Simulation summary

Task: estimate the PET-OMat-S (machine-learned potential) result for Hf$_{2}$YCsO$_{6}$ (P4/mmm).
Answer: bulk modulus 161 GPa

Task: estimate the PET-OMAD-S (machine-learned potential) result for Al$_{2}$Ba (P4/nmm).
Answer: bulk modulus 33 GPa

Q: What does PET-OMat-S (machine-learned potential) give for ReWV$_{2}$ (Fm$\bar{3}$m)?
A: The bulk modulus is 260 GPa.

Task: estimate the DFT-LDA result for CdSiN$_{2}$ (R3m).
Answer: bulk modulus 160 GPa

Q: What does DFT (PBE) give for TaNbC$_{2}$ (P4/mmm)?
A: The bulk modulus is 316 GPa.

Task: estimate the MACE-MPA-0 (machine-learned potential) result for TlLi$_{3}$Te$_{3}$ (Pm$\bar{3}$m).
Answer: bulk modulus 29 GPa

Task: estimate the CHGNet 0.3.0 (machine-learned potential) result for Au$_{3}$Pd (P$\bar{6}$m2).
Answer: bulk modulus 117 GPa

Q: What does DFT (PBE) give for rock-salt CrN (Fm-3m) (remark: not the ground state)?
A: The bulk modulus is 200 GPa.
Experiment gives it a bulk modulus of 257 GPa (powder, 300 K, synchrotron X-ray diffraction in a large-volume press).

Task: estimate the DFT (PBE) result for zinc-blende GaSb (F-43m).
Answer: bulk modulus 45 GPa
As measured, GaSb (F-43m) has a bulk modulus of 57 GPa.

Q: What does PET-OMAD-S (machine-learned potential) give for NbTaN$_{2}$ (P$\bar{6}$m2)?
A: The bulk modulus is 305 GPa.

Task: estimate the SevenNet-l3i5 (machine-learned potential) result for Al$_{3}$Ga$_{5}$As$_{4}$Sb$_{4}$ (Cm).
Answer: bulk modulus 50 GPa

Q: What does PET-OMat-S (machine-learned potential) give for TiAs (P63/mmc) (started as P63/mmc)?
A: The bulk modulus is 118 GPa.